Calculated properties

PBE run on CoAs2 (Pnnm) finished: volume = 15.8 Å³/atom; vs expt.: CoAs2 (P21/c): volume = 15.42 Å³/atom (diffraction)
GFN1-xTB (tight binding) run on trigonal In6P3As2Sb (P3m1, No. 156) finished: volume = 28.2 Å³/atom
SevenNet-0 (machine-learned potential) run on orthorhombic ordered BaHf0.25Zr0.25Ti0.5O3 (Amm2, No. 38) finished: volume = 14.4 Å³/atom
PBEsol run on cubic GeTe (Fm-3m) finished: volume = 25.7 Å³/atom; vs expt.: volume = 27.16 Å³/atom (diffraction)
PET-OMat-S+D3(BJ) (machine-learned potential) run on Zn2SeTe (Pm) finished: volume = 25.3 Å³/atom
MACE-MPA-0 (machine-learned potential) run on orthorhombic AgNbO3 (Cmcm, No. 63) finished: volume = 12.6 Å³/atom; vs expt.: AgNbO3 (Pbcm): volume = 12.15 Å³/atom (292 K, diffraction)
PBE run on orthorhombic CoNi2B3 (Amm2, No. 38), +1% biaxial strain parallel to (001) finished: volume = 8.1 Å³/atom
MACE-MPA-0 (machine-learned potential) run on PdSe (P63/mmc) finished: volume = 19.1 Å³/atom; vs expt.: PdSe (P42/mbc): volume = 19.50 Å³/atom (153 K, diffraction)